{"formula": "Zr-Ni-In compound Zr2NiIn", "sg": "P4/mmm", "xc": "HSE06 hybrid DFT", "theoretical energy band gap [eV]": 0.00}
{"formula": "GeSn2Se6", "sg": "C2/m", "xc": "r2SCAN meta-GGA", "theoretical energy band gap [eV]": 0.53}
{"formula": "cadmoselite (cadmium selenide)", "case": "under +1.12% shear between [1-100] and [0001]", "xc": "r2SCAN meta-GGA", "theoretical energy band gap [eV]": 1.10, "expt.": "unstrained CdSe (wurtzite, P63mc): band gap = 1.73 eV (at Γ)"}
{"formula": "Fr3At2IBr3Cl3", "sg": "Cm", "xc": "TASK", "theoretical energy band gap [eV]": 2.73}
{"formula": "Nb-W-Mo compound NbW4Mo", "sg": "C2/m", "case": "under 6 GPa pressure", "xc": "HSE06 hybrid DFT", "theoretical energy band gap [eV]": 0.00}
{"formula": "ordered CsI2.5Cl0.5", "sg": "R-3m", "xc": "DFT-LDA", "theoretical energy band gap [eV]": 1.29}
{"formula": "ordered InAs0.25P0.75", "sg": "Pm-3m", "case": "+2% strain along [110], no Poisson relaxation", "xc": "HSE06 hybrid DFT", "theoretical energy band gap [eV]": 0.00}
{"formula": "SrPbCu2P2 (strontium lead copper phosphide)", "sg": "P-3m1", "case": "in the unit cell of SrPbCu2As2", "xc": "BEEF-vdW", "theoretical energy band gap [eV]": 0.00}
{"formula": "Na2AlH5", "sg": "P4/mmm", "xc": "evGW0@PBEsol", "theoretical energy band gap [eV]": 4.53}
{"formula": "Rh6Y2BC", "sg": "Fm-3m", "xc": "GGA-PBEsol", "theoretical energy band gap [eV]": 0.00}
{"formula": "Cu2SiS3", "sg": "Imm2", "case": "in the unit cell of Cu2GeS3", "xc": "HSE06 hybrid DFT", "theoretical energy band gap [eV]": 1.07, "expt.": "unstrained Cu2SiS3 (Cc): band gap = 2.56 eV (powder)"}
{"formula": "ordered TaNbGe0.5Si0.5", "sg": "P4mm", "xc": "HSEsol", "theoretical energy band gap [eV]": 0.00}
{"formula": "Ca-Pd compound Ca2Pd", "sg": "I4/mmm", "xc": "r2SCAN meta-GGA", "theoretical energy band gap [eV]": 0.00}
{"formula": "ordered Mg0.5Cd0.5S0.75Te0.25", "sg": "Cmmm", "xc": "AM05", "theoretical energy band gap [eV]": 0.00}
{"formula": "antiperovskite Mg3NAs", "sg": "Pm-3m", "xc": "HSE06 hybrid DFT", "theoretical energy band gap [eV]": 2.33}
{"formula": "gallium niobate (GaNbO4)", "sg": "C2/m", "xc": "M06", "theoretical energy band gap [eV]": 6.01}